Computed values

Calculations on HfZr2Pt3In3 (space group Amm2) with PET-OMAD-S (machine-learned potential) (remark: without LO-TO splitting) yield a highest zone-center phonon of 204 cm⁻¹.

When unstrained AgAlO2 (3-layer polytype, R-3m) is measured, the highest zone-centre phonon is 711 cm⁻¹ (powder, Raman). With r2SCAN meta-GGA, we obtain for alpha-silver aluminum oxide (under +3% shear between [0001] and [11-20]) (remark: without LO-TO splitting) a highest zone-center phonon of 712 cm⁻¹.

Calculations on Mg5S2Te3 (space group I-4m2) with GGA-PBEsol (remark: without LO-TO splitting) yield a highest zone-center phonon of 331 cm⁻¹.

Calculations on CuPS (space group Pnma) with r2SCAN meta-GGA (remark: without LO-TO splitting) yield a highest zone-center phonon of 477 cm⁻¹.

Calculations on Al5P2AsN2 (space group I-4m2) with r²SCAN+D4 (remark: without LO-TO splitting) yield a highest zone-center phonon of 606 cm⁻¹.

Calculations on Ta2TiWC3 (tantalum titanium tungsten carbide) (space group R3m) with GGA-PBEsol (remark: without LO-TO splitting) yield a highest zone-center phonon of 699 cm⁻¹.

With rVV10, we obtain for carbon subsulfide (C3S2) (space group Cmce) (at a pressure of 2 GPa) (remark: without LO-TO splitting) a highest zone-center phonon of 2126 cm⁻¹.

With GGA-PBEsol, we obtain for CaNa2SiSTe3 (space group Cm) (remark: without LO-TO splitting) a highest zone-center phonon of 486 cm⁻¹.

Experimentally, unstrained FeGe (cubic B20, P213) has a highest zone-centre phonon of 290 cm⁻¹ (single crystal, far-infrared reflectivity). Calculations on B35 iron germanide ([1-100] axis strained uniaxially by -1.2%) with GGA-PBEsol (remark: without LO-TO splitting) yield a highest zone-center phonon of 351 cm⁻¹.

With HSE06 hybrid DFT, we obtain for In2GeSTe2 (space group P3m1) (remark: without LO-TO splitting) a highest zone-center phonon of 211 cm⁻¹.

Calculations on Cd5S3SeTe (space group R3m) with r2SCAN meta-GGA (remark: without LO-TO splitting) yield a highest zone-center phonon of 288 cm⁻¹.

With GGA-PBEsol, we obtain for Sr2CoCu intermetallic (space group R3m) (remark: without LO-TO splitting) a highest zone-center phonon of 239 cm⁻¹.

With PET-OMAD-S+D3(BJ) (machine-learned potential), we obtain for CsCdSb (space group P63/mmc) (remark: without LO-TO splitting) a highest zone-center phonon of 173 cm⁻¹.

With PET-OMat-S (machine-learned potential), we obtain for Cu5In intermetallic (space group C2/m) ((001)-plane biaxial strain: +1.5%) (remark: without LO-TO splitting) a highest zone-center phonon of 227 cm⁻¹.

Experimentally, unstrained LiCoO2 (rhombohedral layered, R-3m) has a highest zone-centre phonon of 595 cm⁻¹ (Raman spectroscopy). Calculations on layered LCO ([1-100] axis strained uniaxially by +1.2%) with r2SCAN meta-GGA (remark: without LO-TO splitting) yield a highest zone-center phonon of 605 cm⁻¹.

Calculations on In3Ga2As4Sb (space group R3m) with GGA-PBEsol (remark: without LO-TO splitting) yield a highest zone-center phonon of 252 cm⁻¹.